Computed values

PBE gives Ti2Pd3Si2 [R3m] a N(E) within ~0.4 eV of E_F of 0.438 states/eV per atom.
r2SCAN gives an isolated sheet of NbS2 a N(E) within ~0.4 eV of E_F of 0.686 states/eV per atom and a highest Γ-point phonon frequency of the simulation cell of 387.0 1/cm.
PBE gives Ta2CuAl [Pmmm] a bulk elastic modulus of 169 GPa.
PBE+D3(BJ) predicts that a sheet of InGaSeTe [P3m1] (2 layers) has a cleavage energy of 0.32 J m-2.
PBE gives ordered Mg0.5Zn0.5In0.5Al1.5O4 [Cm] a volume per atom of 10.8 Å³ per atom.
PBEsol gives CsBrF4 [C2/m] a computed largest spacing between adjacent energy levels near the Fermi level of 3.230 eV and a computed energy gap between occupied and unoccupied states of 3.230 eV.
PBE gives Mn substituting for Ga in wurtzite GaN (1/18 substitution) a largest atomic spin magnetic moment of 3.610 μB.
r2SCAN predicts that zinc-blende InSb has a volume per atom of 35.3 Å³ per atom. Experiment gives it a volume of 33.98 Å³/atom (diffraction).
LDA predicts that Pb substituting for Ge in GeSi3C3Sn [P3m1] (1/4 substitution) has a N(E) within ~0.4 eV of E_F of 0.191 states/eV per atom.
PBEsol gives Ni2Cu [I4/mmm] a cell parameter a of 2.472 Å, a lattice parameter c of 10.53 Å, a D_calc of 9.335 g/cm^3, an average distance from each atom to its closest neighbor of 2.439 Å and a shortest interatomic distance d_min of 2.423 Å.
SCAN gives ordered K1.5Na0.5TeO3 [P-3] an electron effective mass m* of 1.17 m_e.
PBE0 gives cubic CaTiO3 [Pm-3m] a computed energy gap of 4.09 eV. As measured, CaTiO3 (Pnma) has a band gap of 3.4 eV (n-type).